First-principles data

HSE gives ordered Mg0.25Cd0.25Zn0.25Hg0.25S in I-4 a volume of 23.4 Å^3/atom.
r²SCAN predicts that N1 O2 Sr1 Ta1 in Ima2 ((001) plane strained biaxially by -3%) has a volume of 12.7 Å^3/atom.
N12 gives ordered Cd0.5Zn0.5Te in P4/mmm a volume of 25.3 Å^3/atom.
When O2 Sn1 (P42/mnm) is measured, the volume is 11.97 Å³/atom (diffraction). r²SCAN predicts that O2 Sn1 in I-42d has a volume of 22.4 Å^3/atom.